First-principles data

Q: What does r²SCAN+rVV10 give for Tl2Pb2Si2O7 (space group P-3m1)?
A: The volume per atom is 16.6 Å^3/atom.

Q: What does r²SCAN+D4 give for YCuS2 (space group Pnma)?
A: The volume per atom is 20.5 Å^3/atom.
In the lab, it shows a volume of 21.06 Å³/atom (diffraction).

Q: What does r2SCAN give for ZrTcAl (space group Cmcm)?
A: The volume per atom is 17.0 Å^3/atom.

Task: estimate the PBE result for NaCu2NbS4 (space group Ama2).
Answer: volume per atom 24.9 Å^3/atom
Experiment gives NaCu2NbS4 (Ama2) a volume of 23.76 Å³/atom (293 K, diffraction).